Simulation summary

With rigid-ion Morse (force field), we obtain for h-barium titanium oxide (+1% axial strain in the [0001] direction) an average volume per atom of 13.4 Å³/atom. As measured, unstrained BaTiO3 (P63/mmc) has a volume of 13.21 Å³/atom (296 K, diffraction). With PET-OMat-S (machine-learned potential), we obtain for HfZr3C4 (Pm-3m) (-1.2% biaxial strain in the (110) plane) an average volume per atom of 12.7 Å³/atom. With PBE, we obtain for HfZrTi2N2 (P21) (biaxial ε∥ = -2.4%, (010) plane) an average volume per atom of 13.9 Å³/atom. Calculations on TiW3Co8 (P-4m2) with r2SCAN (remark: doubtful) yield an average volume per atom of 12.4 Å³/atom. With rigid-ion Morse (force field), we obtain for Sn2GeSiO8 (Cmmm) (-1% axial strain in the [010] direction) an average volume per atom of 10.3 Å³/atom. With PBE, we obtain for Sn2SSe (R-3m) (R-3m chemical order, 25% hetero-pairs) an average volume per atom of 26.7 Å³/atom. Calculations on Ag5CuSn2 (Pm) (-1.2% axial strain in the [001] direction) with PBE+D3 yield an average volume per atom of 18.1 Å³/atom. With RPBE, we obtain for CoCuGe2 (Pnnm) an average volume per atom of 15.0 Å³/atom. Calculations on HfTi3Si4 (Pmmm) with PET-MAD-S 1.6 (machine-learned potential) yield an average volume per atom of 15.2 Å³/atom. With rev-vdW-DF2, we obtain for TeMoO6 (P21/m) an average volume per atom of 12.5 Å³/atom. With PET-MAD-S 1.6 (machine-learned potential), we obtain for CdZn2O3 (Imm2) (-0.75% biaxial strain in the (001) plane) an average volume per atom of 13.0 Å³/atom. With CHGNet 0.3.0 (machine-learned potential), we obtain for Ta5NbC6 (Pmmm) (biaxial ε∥ = -3%, (001) plane) an average volume per atom of 11.1 Å³/atom. Calculations on Nb2Ti3N5 (I4/mmm) (+2% axial strain in the [100] direction) with PBEsol yield an average volume per atom of 9.9 Å³/atom. Calculations on ZrVMo2 (P2/m) with PET-OMat-S (machine-learned potential) yield an average volume per atom of 16.6 Å³/atom. With SevenNet-0 (machine-learned potential), we obtain for AlTaO4 (aluminium tantalate) (C2/m) an average volume per atom of 12.1 Å³/atom. Experiment gives AlTaO4 (C2/m) a volume of 11.73 Å³/atom (diffraction). Calculations on Au5Ag6In3 (P3m1) with PBEsol yield an average volume per atom of 18.0 Å³/atom. Calculations on GeSiO4 (Cmmm) (+1.6% biaxial strain in the (001) plane) with SevenNet-l3i5 (machine-learned potential) yield an average volume per atom of 9.0 Å³/atom. Calculations on HfMoN2 (Pnnm) with PET-OMAD-S (machine-learned potential) yield an average volume per atom of 10.8 Å³/atom. Calculations on zinc-blende GaSb (F-43m) with PBE yield an average volume per atom of 29.9 Å³/atom. With PBEsol, we obtain for Pt2InP (Pmn21) an average volume per atom of 16.8 Å³/atom. Calculations on SiGe2C (P-4m2) with PBE yield an average volume per atom of 17.0 Å³/atom. With LDA, we obtain for Sn2HfGeSi2N8 (Pm) (biaxial ε∥ = -1.6%, (001) plane) an average volume per atom of 13.1 Å³/atom. With PET-MAD-S 1.6 (machine-learned potential), we obtain for Ge5SiN8 (I-4) (biaxial ε∥ = -1.2%, (001) plane) an average volume per atom of 10.8 Å³/atom. Calculations on ZrTiN2 (R-3m) (-1.2% axial strain in the [11-20] direction) with PET-OMAD-S (machine-learned potential) yield an average volume per atom of 10.5 Å³/atom.